formula; symmetry; case; functional; remark; result; observed
HfTe3; P21/m; sheet, 1 layer; PBEsol; -; vacuum work function 4.7 eV; -
Ag3Bi; Pm-3m; Pb-on-Bi substitution, 1 out of 8; LDA; -; DOS within ~0.4 eV of E_F 0.295 states/eV per atom; -
RuAl2(110); I4/mmm; 13.3 Å thick film; PBEsol; -; "average nearest-neighbor distance ⟨d_NN⟩ 2.547 Å; height difference between the highest and lowest nuclei in the film 11.12 Å; separation of the closest pair of atoms 2.497 Å"; -
PdAu; R-3m; Ni-on-Pd substitution, +1% (0001) biaxial strain ({111} of the parent cubic lattice), 1 out of 16 replaced; PBEsol; -; "net spin magnetization integrated over the cell 0.844 μB; highest spin moment of any atom 0.565 μB"; -
NbMoAs2; P21/m; (010) surface, 3.5 Å film; PBE; -; "average nearest-neighbor distance ⟨d_NN⟩ 2.542 Å; height difference between the highest and lowest nuclei in the film 2.507 Å; separation of the closest pair of atoms 2.519 Å"; -
VMoS2Se2; P-6m2; neutral Mo vacancy, 24-atom supercell, referenced to the pure elements; PBE+D3(BJ); -; E_f 6.8 eV; -
Zn5SeTe4; I-4; (100) surface, 18.9 Å film; HSE06@PBE; -; E_vac − E_CBM 3.7 eV; -
GeO2; I41/amd; -; PBEsol; -; "lattice constant a 3.727 Å; cell parameter along the c axis 9.093 Å; ρ 5.502 g/cm^3; average nearest-neighbor distance ⟨d_NN⟩ 1.877 Å; separation of the closest pair of atoms 1.877 Å"; GeO2 (rutile, P42/mnm): density = 6.26 g/cm³ (X-ray)
PtSTe; P-3m1; Cl-on-Te substitution, 1 out of 8; PBE+D3(BJ); doubtful: it relaxed to a cell whose proportions differ from the given one's by over 8%; DOS within ~0.4 eV of E_F 0.382 states/eV per atom; -
NbRuB; P-62m; S-on-B substitution (9-fold site), dopant: S, 16.7%; PBE; -; DOS within ~0.4 eV of E_F 0.564 states/eV per atom; -
Mg4GeSnO8; P3m1; Ag substituting for Mg (site 2 of 2), 1 in 8; LDA; -; "net spin magnetization integrated over the cell 1 μB; highest spin moment of any atom 0.469 μB"; -
ScAgSn; P-62m; -; PBE; -; DOS within ~0.4 eV of E_F 0.299 states/eV per atom; -
ordered InGa0.5Al0.5O3; P-6m2; neutral In vacancy, 30-atom supercell, referenced to the pure elements; SCAN; doubtful: it includes the strain energy of another functional's geometry; E_f 9.7 eV; -
LaY(11-20); R3m; 3.7 Å thick film; PBEsol; doubtful: it includes the strain energy of another functional's geometry; γ_surf 1.3 J/m²; -
In5GaSe6; Cm; sheet, 1 layer; SevenNet-l3i5+D3(BJ) (machine-learned potential); -; cleavage energy 0.3 J/m²; -
niobium monocarbide; P63/mmc; -; PET-OMAD-S (machine-learned potential); -; E_f -0.5 eV atom⁻¹; NbC (Fm-3m): formation enthalpy = -33.2 kcal/mol (298 K)
ZrNbF6; Fm-3m; Sc-on-Zr substitution, 1 out of 4; PET-OMAD-S (machine-learned potential); -; substitution energy -2.1 eV; -
wurtzite mercuric sulfide; -; -; PET-OMat-S (machine-learned potential); -; cell volume per atom 27 Å³/atom; HgS (F-43m): volume = 25.05 Å³/atom (diffraction)
BeCl2; P-3m1; sheet, 3 layers; rev-vdW-DF2; -; E_vac − E_CBM 1.9 eV; -
ordered GaP0.5As0.5; P3m1; -; PBEsol; -; E_f -0.3 eV atom⁻¹; -
matlockite-type bismuth oxide iodide; -; 2D form, layer count 1; PBE+D3; -; E_vac − E_CBM 4.7 eV; -
ordered MgS0.8Te0.2(100); I-4m2; 6.2 Å thick film; r2SCAN+rVV10; -; theoretical band gap 2.3 eV; -
Mn2BiAs(11-20); P-6m2; 3.8 Å thick film; WC; -; theoretical band gap 0.0 eV; -
PdPtS2; I4122; -; r2SCAN; -; E_f -0.5 eV atom⁻¹; -